Calculated properties

Formula; Symmetry; System; Method; Remark; Result; experiment
hexagonal Fe₃Ge; -; -; LDA+SOC; -; "electronic DOS in a window of about ±0.2 eV centered on the Fermi energy 1.089 states/eV per atom; largest on-site spin moment 1.905 μ_B; max. abs. orbital moment on a single atom 0.051 μ_B"; ordered moment 2 μB (hexagonal kagome, Mn3Sn type, for Fe)
Cu3 Pt1 Ru1 Ta1; Cc, #9; -; BLYP; doubtful: it includes the strain energy of another functional's geometry; E_form 0.0 eV atom⁻¹; -
Ag1 O3 Ta1; Pm-3m, #221; -; DFT (LDA); -; compression modulus 241 GPa; -
ordered In₀.₂₅Sc₀.₇₅N; Imm2, #44; -; PET-MAD-S 1.6 (machine-learned potential); -; mean atomic volume 14 A^3/atom; -
Cr1 Mn2 Se6; C2/m, #12; -; r²SCAN+rVV10; -; "electronic DOS in a window of about ±0.2 eV centered on the Fermi energy 0.288 states/eV per atom; electron spin polarization in an energy window around EF 58.04 %; largest on-site spin moment 3.314 μ_B"; -
Ge1 Mo1 Si1; P3₂12, #153; biaxially strained by +0.75% in the (11-20) plane; PET-MAD-S 1.6 (machine-learned potential); -; mean atomic volume 14 A^3/atom; -
Ca1 Ga1 Sn1; P6₃/mmc, #194; at 2 GPa; hybrid DFT (HSE06); -; calculated bandgap 0.0 eV; -
half-Heusler ErNiSb; -; -; DFT (LDA); -; net magnetization 0.9 Bohr magnetons per atom; -
Ga4 Mo1 V1 Zr1; I-4m2, #119; -; r²SCAN+SOC; -; mean atomic volume 16 A^3/atom; -
B2 Mn5; C2/c, #15; uniaxial ε_[010] = +3%, ε⊥ = 0; HSE12s; doubtful: the result may owe much to the strain of another method's geometry; net magnetization 2.4 Bohr magnetons per atom; -
Cu1 La4 Pd1 Zn2; P-6m2, #187; -; HSE03; -; electronic DOS in a window of about ±0.2 eV centered on the Fermi energy 1.026 states/eV per atom; -
Bi2 Ge2 Se7; C2/m, #12; -; DFT-PBEsol; -; calculated bandgap 0.0 eV; -